Calculated properties

| Formula | Symmetry | Case | Functional | Remark | net spin moment [Bohr magnetons per atom] | experiment |
|---|---|---|---|---|---|---|
| BiUTe | #129 | (100) surface plane, 10.9 Å thick layer | PBEsol+D4 | - | 0.9 | - |
| Mn₂Rb₃Br₇ | #139 | (001) surface plane, 13.6 Å thick layer | r²SCAN | not the ground state | 0.8 | - |
| AuCu3-type UPb3 | Pm-3m | (111) surface, 10.9 Å film | r²SCAN | not the ground state | 0.7 | - |
| PdCo₄Mn | #10 | (110) surface plane, 4.4 Å thick layer | HSE | - | 2.0 | - |
| Ho2SbO2 | I4/mmm | - | HSE | - | 1.6 | - |
| Ni₅Pt₄Mn | #83 | (101) surface plane, 9.2 Å thick layer | vdW-DF-cx | - | 0.8 | - |
| CrVGe₂O₈ | #44 | - | optB88-vdW+U | - | 0.2 | - |
| CrCa₃N₃ | #63 | (001) surface plane, 5.0 Å thick layer | GGA-PBEsol | - | 0.1 | - |
| ordered Mg₀.₅Zn₀.₅VO₃ | #38 | - | LDA | - | 0.2 | - |
| L12 Fe3Pt | Pm-3m | - | HSE | - | 2.4 | saturation moment per atom 2.15 μB |
| Fe3Pd5 | P4/mmm | (110) surface, 3.8 Å film | HSE | - | 1.5 | - |
| Al₅Ni₂PtCo₂ | - | (101) surface slab, slab thickness of about 8 Å, indexed in the ordered cell, Al atoms nearest the surface replaced with Cu | GGA-PBEsol | - | 0.1 | - |
| FeSO4 | Pmn21 | (100) surface, 5.9 Å film | GGA-PBEsol | not the ground state | 0.7 | - |
| Zn₃Ni₂Pd | - | (110) surface slab, ~8 Å thick, outermost Ni replaced by Mn | HSE | - | 0.7 | - |
| Ru₂Mo | - | (0001) surface slab, ~13 Å thick, outermost Ru replaced by Co | HSE12s | - | 0.9 | - |
| Mn5ZnGa2 | I4/mmm | - | HSE | - | 2.2 | - |